Computed values

Bi2O2Se in I4/mmm, (101) surface, 3.7 Å film by PW91 -> computed direct gap E_g,dir 1.888 eV
InAlGa2PAs3 in Pm by DFT-PBEsol -> atomic volume 23.3 Å3/atom
Fe3Co2Ni in P-3m1, (11-20) surface, 4.0 Å film by r2SCAN+rVV10 -> density of states within about 0.2 eV of the Fermi energy 0.582 states/eV per atom, spin polarization around the Fermi energy -55.55 %, max. atomic spin moment m_s 3.147 Bohr magnetons
Be3ZnS2Se2 in R3m by WC -> computed bandgap 1.78 eV
ZrTiN2 in R-3m, substitutional tungsten on the titanium site, sublattice concentration 1/7 by DFT-PBE -> density of states within about 0.4 eV of the Fermi energy 0.417 states/eV per atom
SrPbHfTiO6 in I-4 by DFT (LDA) (remark: doubtful) -> average electron effective mass 0.85 m_0
MgTe in P63mc by HSE06@PBE -> computed bandgap 3.26 eV [experimental value: MgTe (F-43m): band gap 3.6 eV]
ZrHfO4 in P21/m, (010) surface, 5.2 Å film by DFT-PBE -> conduction band minimum below the vacuum level 2.34 eV
In2CS in R3m, (11-20) facet, 5.8 Å thick layer by PBE0 -> ionisation energy 5.47 eV
delafossite copper indium oxide in R-3m, (10-10) facet, 5.7 Å thick layer by PET-OMat-S+D3(BJ) (machine-learned potential) -> surface energy γ 1.46 J m-2
NaScO2 in R-3m, substitutional cadmium on the sodium site, +4.5% (0001) epitaxial strain, dopant fraction 1/7 by SevenNet-l3i5 (machine-learned potential) -> energy of substitution 3.03 eV
InCu2Sb in P-6m2 by DFT-PBE -> heat of formation -0.02 eV/atom
InGaSeTe in Cm by PET-OMat-S+D3(BJ) (machine-learned potential) (remark: without LO-TO splitting) -> maximum zone-center phonon frequency (no LO-TO splitting) 267 cm-1
In2Te5 (diindium pentatelluride) in I4/m by PET-MAD-S 1.6 (machine-learned potential) -> polycrystalline shear modulus in the Voigt-Reuss-Hill approximation 12.34 GPa, Hill Young's modulus E_H 29.58 GPa, C11 32.79 GPa, C12 0.97 GPa, C13 9.56 GPa, C33 47.13 GPa
LaYNb2O8 in C2, neutral Nb vacancy (site 2 of 2), 24-atom cell by DFT-PBE -> total spin magnetic moment of the cell 5 Bohr magnetons, max. atomic spin moment m_s 0.985 Bohr magnetons
In2AsSb in Pmn21, (100) facet, 6.8 Å thick layer by HSEsol -> computed direct gap E_g,dir 0.881 eV [experimental value: InAs0.50Sb0.50 (alloy, zinc blende, F-43m): band gap 0.11 eV (film, 5 K, magneto-infrared transmission)]
Ge4S2SeTe in Pm, substitutional gallium on the germanium site (next to 2 S and 1 Se), 25% Ga doping by r2SCAN+rVV10 -> average distance from the dopant site to its 3 nearest neighbors 2.508 angstrom, lattice volume change on a per-atom basis -2.846 %
WGeSi in I4mm, (100) facet, 6.6 Å thick layer by DFT-PBE -> density of states within about 0.2 eV of the Fermi energy 0.762 states/eV per atom
B1 aluminum nitride, (110) facet, 22.9 Å thick layer by PBE+D4 -> computed direct gap E_g,dir 1.275 eV [experimental value: AlN (F-43m): smallest direct gap 5.93 eV (film, spectroscopic ellipsometry)]
NiAl7 in P-6m2 by DFT-r2SCAN -> density of states within about 0.2 eV of the Fermi energy 0.360 states/eV per atom
Y3AgAu2Mg3 in Amm2 by DFT-r2SCAN -> mean separation ⟨d⟩ between gold and its 6 closest neighbors 2.896 angstrom
GaAl3AsSb3 in R3m, (11-20) facet, 4.3 Å thick layer by r2SCAN+rVV10 -> computed bandgap 1.72 eV
InAu2Bi in P-6m2 by DFT-PBEsol -> atomic volume 23.6 Å3/atom
MgAg in P3m1, neutral magnesium vacancy (site 2 of 6), 48-atom host supercell by DFT-PBEsol (remark: doubtful) -> density of states within about 0.4 eV of the Fermi energy 0.296 states/eV per atom